First-principles data

[PBE+SOC] molybdenum oxide MoO3, two-dimensional structure, ε_biax = -0.75% in plane: electron effective mass m* = 0.52 m0
[DFT-PBE] hafnium zirconium selenide Hf3ZrSe8, two-dimensional structure, uniaxial strain of +3% parallel to the shortest primitive vector: EA = 5.00 eV
[DFT-PBE] indium telluride InTe, two-dimensional structure (remark: without LO-TO splitting): highest phonon wavenumber at q = 0 (without LO–TO splitting) = 200 1/cm
[PET-OMAD-S (machine-learned potential)] rhombohedral Al4C3 (space group #166), (0001) biaxial strain, ε = +3%: strain energy per atom = 25.19 meV atom⁻¹, avg. in-plane stress (+ = tension) = 11.03 GPa
[DFT-PBEsol] strontium zirconium tin oxide Sr2ZrSnO6 (space group #83), (110) biaxial strain, ε = +0.5%: unit-cell parameter a = 5.716 Å, cell length c = 4.178 Å, D_calc = 5.854 g/cm³, average nearest-neighbor distance ⟨dNN⟩ = 2.177 Å, shortest Sn nearest-neighbour distance = 2.047 Å, distance from tin to the furthest atom in its first coordination sphere = 2.089 Å
[DFT (r2SCAN)] GaYN2 (space group P4/mmm) (remark: doubtful): electronic density of states near the Fermi level (within about 0.2 eV) = 0.100 states/eV per atom
[DFT (r2SCAN)] Cr2 F1 H1 (space group #115) (remark: not the ground state): electronic density of states near the Fermi level (within about 0.2 eV) = 0.870 states/eV per atom, avg. Fermi velocity vF = 1.840 10⁵ m/s, spin polarization around the Fermi energy = 65.97 %, maximum atom-resolved spin moment = 3.031 Bohr magnetons
[DFT (r2SCAN)] C1 Ge3 Hf1 Si3 (space group #25): calculated VBM–CBM gap = 0.00 eV
[DFT-PBEsol] C1 N1 Ta4 (space group #149), (11-20) biaxial strain, ε = -1.6%: unit-cell parameter a = 5.270 Å, cell length c = 9.667 Å, D_calc = 15.83 g/cm³, average nearest-neighbor distance ⟨dNN⟩ = 2.134 Å, shortest Ta nearest-neighbour distance = 2.132 Å, distance from tantalum to the furthest atom in its first coordination sphere = 2.173 Å
[DFT-PBEsol] Ba1 C1 Co2 O1 (space group #69): electronic density of states near the Fermi level (within about 0.2 eV) = 0.465 states/eV per atom, maximum atom-resolved spin moment = 0.000 Bohr magnetons
[GFN1-xTB (tight binding)] C1 Si2 (space group #119): elastic constant C44 = 111.0 GPa, ν_VRH = 0.256, estimated Vickers hardness (empirical correlation) = 13.36 GPa, longitudinal wave speed cL in a polycrystal = 10.11 km/s, aggregate shear-wave velocity VS = 5.787 km/s, Debye temperature from elastic wave velocities = 788.8 K
[MACE-MPA-0 (machine-learned potential)] zinc indium scandium oxide Zn2InSc3O8 (space group #166): elastic constant C44 = 55.13 GPa, ν_VRH = 0.312, longitudinal wave speed cL in a polycrystal = 6.976 km/s, aggregate shear-wave velocity VS = 3.643 km/s, Debye temperature from elastic wave velocities = 523.0 K
[DFT-PBEsol] Ti2SnSiO8 (space group Pmmm): volume per atom = 10.3 Å³ per atom
[rSCAN] tin platinum selenide SnPtSe4, two-dimensional structure, using the SnPtS4 cell parameters: ionisation energy = 5.40 eV
[DFT (r2SCAN)] Tl2InCrF6 (space group Fm-3m): maximum atom-resolved spin moment = 2.900 Bohr magnetons
[DFT-PBEsol] intermetallic CoPtCu (space group #156) (remark: not the ground state): net spin moment = 0.00 Bohr magnetons per atom
[optB88-vdW] S2 Se2 Sn1 Zr1, two-dimensional structure, uniaxial strain of +1% parallel to the shortest primitive vector: EA = 6.02 eV
[DFT (r2SCAN)] hafnium zirconium titanium nitride HfZr4TiN6 (space group #8), (100) biaxial strain, ε = -3.6%: volume per atom = 11.1 Å³ per atom
[HSE06@PBE] gallium aluminum nitride GaAlN2 (space group #156), (0001) biaxial strain, ε = +0.8%: calculated lowest direct bandgap = 4.050 eV
[MACE-MPA-0 (machine-learned potential)] magnesium zinc oxide MgZn3O4 (space group #8), (100) biaxial strain, ε∥ = +2.4%, ε⊥ = 0 (remark: without LO-TO splitting): highest phonon wavenumber at q = 0 (without LO–TO splitting) = 473 1/cm
[r2SCAN+D3(BJ)] B7 Ga1 N8 (space group #44): volume per atom = 9.7 Å³ per atom
[HSE06@PBE] GaAl2P2As (space group Cm), +3% biaxial strain in the (001) plane: calculated VBM–CBM gap = 1.79 eV
[MACE-MPA-0+D3(BJ) (machine-learned potential)] sodium lithium yttrium sulfide NaLiY2S4 (space group #1), P1 atomic arrangement: bulk modulus = 57 GPa
[DFT-PBEsol] thallium copper oxide TlCu7O4 (space group #10): volume per atom = 14.1 Å³ per atom
[DFT-PBE] LuScSi2O7 (space group C2): electron effective mass m* = 2.32 m0
[MACE-MPA-0 (machine-learned potential)] indium gallium nitride In3GaN4 (space group #186), (10-10) biaxial strain, ε = +2%: volume per atom = 15.3 Å³ per atom
[optB86b-vdW] intermetallic CoPtAl2 (space group #123), (001) biaxial strain, ε = -1%: net spin moment = 0.20 Bohr magnetons per atom
[DFT-PBEsol] intermetallic Co3PtPd8Ni4 (space group #160): net spin moment = 0.68 Bohr magnetons per atom
[DFT-PBE] zincblende ZnS (remark: without LO-TO splitting): highest phonon wavenumber at q = 0 (without LO–TO splitting) = 260 1/cm; vs observed: highest zone-centre phonon = 277 cm⁻¹ (Raman scattering at room temperature)
[DFT-PBE] Mo (space group P63/mmc): electronic density of states near the Fermi level (within about 0.2 eV) = 1.320 states/eV per atom, avg. Fermi velocity vF = 5.089 10⁵ m/s
[DFT-PBEsol] cadmium zinc sulfide CdZn4S5 (space group #160), (10-10) biaxial strain, ε = -2.4%: electron effective mass m* = 0.16 m0
[PBE0@PBE] trigonal Ge2Sb2Te5, [11-20]–[0001] shear strain: +3.6% (remark: doubtful: the k-points may have missed a band edge, or a crossing of bands): calculated VBM–CBM gap = 1.00 eV; vs observed: unstrained Ge2Sb2Te5 (hexagonal, P-3m1): optical gap = 0.5 eV